HISS predicts that Ta2Ru2SiGe in Pm has a V/N of 15 Å³ per atom.
MACE-MPA-0 (machine-learned potential) predicts that hexagonal silicon dioxide (SiO2) in P6_322, #182 ([1-100] axis strained uniaxially by -3%) has a V/N of 15 Å³ per atom. When unstrained SiO2 (P3221) is measured, the volume is 12.56 Å³/atom (298 K, diffraction).
r2SCAN meta-GGA predicts that MgC2 in P42/mnm (+3% biaxial strain in the (100) plane) has a V/N of 13 Å³ per atom.
DFT-LDA predicts that rhombohedral Mn3Zn in R-3m, #166 (remark: doubtful) has a V/N of 11 Å³ per atom.
HSE06 hybrid DFT gives trigonal Mg2Y3Tl in P-3m1, #164 a V/N of 27 Å³ per atom.
PET-OMat-S (machine-learned potential) gives orthorhombic WCu5 in Amm2, #38 (biaxial ε∥ = -4.5%, (100) plane) a V/N of 12 Å³ per atom.
EAM (force field) predicts that tetragonal Ag9Cu in P4/m, #83 (biaxial ε∥ = +1.5%, (100) plane) has a V/N of 17 Å³ per atom.
Stillinger-Weber (force field) gives orthorhombic Cd2ZnSSe2 in Cmc2_1, #36 ([100] axis strained uniaxially by +1.2%) a V/N of 25 Å³ per atom.
r2SCAN meta-GGA gives rhombohedral Sc4InY2P7 in R-3m, #166 (external pressure of 4.5 GPa) a V/N of 19 Å³ per atom.
r2SCAN+rVV10 predicts that monoclinic C12H20CoN2O12 in C2/m, #12 has a V/N of 9 Å³ per atom. In the lab, C12H20CoN2O12 (C2/m) shows a volume of 9.18 Å³/atom (293 K, diffraction).
PET-OMat-S (machine-learned potential) gives WCo in Pmma a V/N of 13 Å³ per atom.
DFT (PBEsol) gives Au9In3Bi2Sb in R3 (at 2 GPa) a V/N of 22 Å³ per atom.
DFT (PBEsol) predicts that rhombohedral Ta3WS6 in R3, #146 has a V/N of 17 Å³ per atom.
r2SCAN meta-GGA predicts that SnGe2Si2 in Imm2 (+4.5% uniaxial strain along [100]) has a V/N of 24 Å³ per atom.
PET-OMat-S (machine-learned potential) predicts that hexagonal Sc2Co3In in P6_3/mmc, #194 (remark: doubtful: it relaxed to a cell whose proportions differ from the given one's by over 8%) has a V/N of 16 Å³ per atom.
DFT (PBEsol) gives tetragonal Fe3Ir in P4/mmm, #123 a V/N of 12 Å³ per atom.
DFT (PBEsol) predicts that hexagonal vanadium digermanide (VGe2) in P6_222, #180 (biaxial ε∥ = +1.2%, (11-20) plane) has a V/N of 15 Å³ per atom.
SCAN gives tetragonal BaMg2Au2 in I4/mmm, #139 a V/N of 25 Å³ per atom.
BEEF-vdW gives rhombohedral In4BAs3Sb2 in R3m, #160 (biaxial ε∥ = +0.5%, (11-20) plane) a V/N of 29 Å³ per atom.
DFT (PBEsol) gives MoCu3S4 in Ima2 a V/N of 18 Å³ per atom.
PET-OMAD-S (machine-learned potential) gives Hf5MoC6 in C2/m a V/N of 12 Å³ per atom.
vdW-DF-C09 gives tetragonal LaZnGa2Al4 in P4/mmm, #123 a V/N of 19 Å³ per atom.
DFT (PBEsol) gives hexagonal NiCoGe in P6_3/mmc, #194 a V/N of 11 Å³ per atom.
PET-OMat-S (machine-learned potential) predicts that LaCuSTe in R-3m has a V/N of 26 Å³ per atom. When LaCuSTe (P21/c) is measured, the volume is 23.46 Å³/atom (153 K, diffraction).